Simulation summary

We ran GFN1-xTB (tight binding) on a 2D sheet of WS2 (under an in-plane biaxial strain of +1.2%) and found that its computed band gap is 1.89 eV. When NaGaSe2 (I4/mcm) is calculated with PET-OMat-S (machine-learned potential), the K0 is 26 GPa. When a 2D sheet of PbSnSe3 (uniaxial strain εyy = +2.4%, y in-plane and ⊥ shortest lattice vector) is calculated with GGA-PBE (remark: doubtful), the work function is 5.70 eV. We ran r2SCAN+rVV10 on Ba3HfTi2O9 (P4mm) (-1% uniaxial strain along [001]) (remark: doubtful) and found that its conduction-band effective mass is 0.70 m₀. When W5Re12Mn12 (R3m) is calculated with GGA-PBE, the cell volume per atom is 13.9 Å^3/atom. When L10 NiFe (-1.6% [001] uniaxial strain) is calculated with GGA-PBEsol (remark: without LO-TO splitting), the highest Γ-point phonon frequency is 308 cm⁻¹. When In3P2As (Imm2) is calculated with LDA, the minimum optical phonon frequency ω_min at the Γ point (imaginary modes negative) is 57.12 cm⁻¹. We ran GGA-PBE on Pb5S2Se3 (R-3m) (+0.5% uniaxial strain along [11-20]) (remark: doubtful) and found that its conduction-band effective mass is 0.14 m₀. We ran PBEsol+D3(BJ) on trigonal Se (P3221) (+0.8% biaxial strain in the (10-10) plane) and found that its E(ε) − E(0) is 0.851 meV/atom and its average in-plane stress (σxx + σyy)/2 (tensile > 0) is 0.785 GPa. We ran GGA-PBE on FeNbO4 (F222) and found that its magnetization M is 0.00 μB/atom. We ran LDA on a 2D sheet of HfTaSe4 (under an in-plane biaxial strain of -1%) and found that its work function is 5.14 eV. We ran r²SCAN on HgZnSe2 (P3m1) (+2% biaxial strain in the (0001) plane) and found that its relative change in the (0001) interplanar spacing is -1.476 %. When hexagonal NiSe is calculated with GGA-PBEsol, the minimum optical phonon frequency ω_min at the Γ point (imaginary modes negative) is 101.7 cm⁻¹. We ran MACE-MPA-0 (machine-learned potential) on C15 ScFe2 and found that its cell volume per atom is 14.3 Å^3/atom. In experiments on ScFe2 (Fd-3m), the volume is 14.53 Å³/atom (diffraction). We ran r²SCAN on Na2Li2TeSe (R3m) and found that its conduction-band effective mass is 0.28 m₀. We ran WC on ordered In0.5Al0.5N (R3m) and found that its cell volume per atom is 13.1 Å^3/atom. We ran r²SCAN on Sn2Si4C5Ge (Pm) and found that its shortest bond length from Sn to its first coordination sphere is 2.119 angstrom and its d_max from Sn to its first coordination shell is 2.431 angstrom. We ran GGA-PBE on a 2D sheet of ordered Hf0.5Zr0.5S2 (uniaxial strain of +1.2% parallel to the shortest primitive vector) and found that its unit-cell edge length a is 3.719 angstrom, its unit-cell parameter b is 6.347 angstrom, its mean distance to the closest neighbouring atom is 2.563 angstrom, its vertical distance between the top and bottom atoms is 2.878 angstrom, its shortest bond length from S to its first coordination sphere is 2.555 angstrom and its d_max from S to its first coordination shell is 2.580 angstrom. We ran PET-MAD-S 1.6 (machine-learned potential) on HfSiC2 (P3m1) and found that its cell volume per atom is 13.1 Å^3/atom. We ran GGA-PBEsol on TiNb (Cmmm) and found that its density ρ is 6.901 g cm⁻³, its mean distance to the closest neighbouring atom is 2.801 angstrom, its unit-cell edge length a is 3.223 angstrom, its unit-cell parameter b is 4.581 angstrom, its unit cell dimension c is 4.588 angstrom and its Ti-site bond length averaged over the 8 nearest neighbours is 2.802 angstrom. When antiperovskite Co3SnC (biaxially strained by -1.2% in the (001) plane) is calculated with WC, the magnetization M is 0.28 μB/atom. We ran r²SCAN on ordered In0.75Al0.25N (Pc) and found that its unit-cell edge length a is 5.553 angstrom, its unit-cell parameter b is 6.890 angstrom, its unit cell dimension c is 5.915 angstrom, its density ρ is 6.272 g cm⁻³, its mean distance to the closest neighbouring atom is 2.018 angstrom and its conventional unit-cell parameter β is 90.09 °. When ordered In0.5Ga0.5P (P3m1) is calculated with GGA-PBE, the cell volume per atom is 23.6 Å^3/atom. We ran PET-MAD-S 1.6 (machine-learned potential) on CoNi3Si8 (Pmmm) (+2% biaxial strain parallel to (001), zero out-of-plane strain) (remark: without LO-TO splitting) and found that its highest Γ-point phonon frequency is 387 cm⁻¹.